BAl₂N₂As in P3m1, no. 156 by vdW-DF2 → atomic volume 12 Å^3/atom
PbCdS₂ in P3m1, no. 156, external pressure of 0.5 GPa by DFT-PBEsol → theoretical smallest valence-to-conduction band gap at the same k-point 1.790 eV
Mn₆CoNi₃ in P4mm, no. 99 by SevenNet-l3i5 (machine-learned potential) (remark: without LO-TO splitting) → ω_max(Γ) 406 cm^-1
HfZrC2 in P63/mmc by DFT-r2SCAN → length of lattice vector a 3.306 angstrom, lattice parameter c 10.78 angstrom, theoretical density 9.563 g/cc, average nearest-neighbor distance ⟨dNN⟩ 2.324 angstrom
MoRh₃Al₂ in P4/mmm, no. 123, -0.75% uniaxial deformation along [001] by DFT-PBEsol → energy difference ΔE with respect to the unstrained lattice 0.569 meV atom⁻¹, uniaxial stress (tension positive) -1.918 GPa
InAlB2N4 in I-42m by MACE-MPA-0 (machine-learned potential) → Voigt–Reuss–Hill shear modulus 109.8 GPa, isotropic Young's modulus in the Voigt–Reuss–Hill (VRH) scheme 283.3 GPa, elastic tensor component C11 307.2 GPa, elastic tensor component C12 163.8 GPa, elastic tensor component C13 177.2 GPa, elastic tensor component C33 389.4 GPa
ZrIr₂Pd in P4/mmm, no. 123 by LAK → theoretical band gap 0.0 eV
Cs2RbMnO4 in Imm2, spins parallel by DFT-HSE06 → magnetic moment per atom 0.2 μB per atom
C₆H₆B₂F₂O₄ in P1̄, no. 2 by HSE06+D3 → length of lattice vector a 4.937 angstrom, lattice constant b 5.323 angstrom, lattice parameter c 7.389 angstrom, theoretical density 1.785 g/cc, average nearest-neighbor distance ⟨dNN⟩ 1.153 angstrom; vs experimental value: a = 4.984, b = 5.257, c = 7.423 Å (100 K, X-ray diffraction, on the paper's own axes)
HfCr₃Al₂C₂ in P3m1, no. 156 by DFT-HSE06 → frequency of the lowest Γ-point optical mode (negative values denote imaginary frequencies) 91.74 cm^-1
Gd₂CN₂O₂ in P3̄m1, no. 164, (0001) plane strained biaxially by -1.6% by SevenNet-l3i5 (machine-learned potential) → energy difference ΔE with respect to the unstrained lattice 4.461 meV atom⁻¹, avg. in-plane stress (+ = tension) -3.089 GPa
Cd₂Sn₂SiO₈ in C2/m, no. 12, external pressure of 10 GPa by DFT-r2SCAN → length of lattice vector a 13.15 angstrom, lattice constant b 3.078 angstrom, lattice parameter c 9.410 angstrom, theoretical density 6.770 g/cc, average nearest-neighbor distance ⟨dNN⟩ 1.913 angstrom, shortest Sn nearest-neighbour distance 1.935 angstrom
CaNa2I4 in C2/m by DFT-PBEsol → atomic volume 36 Å^3/atom
Ba₂AuAg₃Ge₄ in P4̄m2, no. 115, at the lattice parameters of Ba₂AuAg₃Sn₄ by DFT-PBEsol → mean density of states in a window of roughly ±0.2 eV centred on EF 0.547 states/eV per atom
Si₃Ge₂Sn in I4̄m2, no. 119 by AM05 → atomic volume 23 Å^3/atom
CdPb₄Se₃Te₂ in Cm, no. 8, at the lattice parameters of CdHg₄Se₃Te₂ by DFT-r2SCAN → average nearest-neighbor distance ⟨dNN⟩ 2.737 angstrom, average Pb-site bond length (4 nearest neighbors) 2.953 angstrom
Cu₆TaVTe₈ in P4̄m2, no. 115, (110) plane strained biaxially by +1% by DFT-PBEsol → theoretical band gap 0.6 eV
C₁₄H₂₆NiO₆ in P1̄, no. 2 by HISS → theoretical band gap 4.6 eV
Ni₅Pd in P4/mmm, no. 123, ferromagnetic order by r2SCAN+rVV10 → mean density of states in a window of roughly ±0.2 eV centred on EF 1.265 states/eV per atom, spin polarization near the Fermi level -76.26 %, maximum local spin moment 0.810 μB
Mg₂RuH₆ in Fm3̄m, no. 225 by DFT-HSE06 → theoretical band gap 4.6 eV
hexagonal zirconium(II) oxide, (0001) plane strained biaxially by +1.5% by DFT-HSE06 → mean density of states in a window of roughly ±0.2 eV centred on EF 0.029 states/eV per atom
wurtzite gallium monophosphide by SCAN+rVV10 → atomic volume 20 Å^3/atom; vs experimental value: GaP (F-43m): volume 20.24 Å³/atom (diffraction)
RbMgAs in P4/nmm by DFT-PBEsol (remark: without LO-TO splitting) → ω_max(Γ) 288 cm^-1
Pt₂Li in Fd3̄m, no. 227 by SCAN+rVV10 → mean density of states in a window of roughly ±0.2 eV centred on EF 0.336 states/eV per atom
MgScPt2Ga2 in P-3m1 by DFT (LDA) (remark: doubtful: it includes the strain energy of another functional's geometry) → formation energy from the elements -0.9 eV per atom
Fe₆Cu₃PdIr₂ in P4/mmm, no. 123 by PET-OMat-S (machine-learned potential) → frequency of the lowest Γ-point optical mode (negative values denote imaginary frequencies) 43.59 cm^-1
V₄CrSi₃ in I4/mcm, no. 140, at the lattice parameters of Mo₄CrSi₃ by DFT-r2SCAN → theoretical band gap 0.0 eV
NaAgI₆ in P1̄, no. 2 by MS-PBEl → me* 1.14 m_0
SnTi₃C₂Se₂ in P3m1, no. 156 by PET-OMat-S (machine-learned potential) (remark: without LO-TO splitting) → ω_max(Γ) 532 cm^-1
MoZn in I4/mmm, no. 139, (100) plane strained biaxially by +2% by optPBE-vdW → mean density of states in a window of roughly ±0.2 eV centred on EF 0.402 states/eV per atom
Au₂Se in P3̄m1, no. 164 by optPBE-vdW → theoretical band gap 0.0 eV
Ta₃TiMo₂Pt₂ in I4mm, no. 107 by DFT-HSE06 → atomic volume 16 Å^3/atom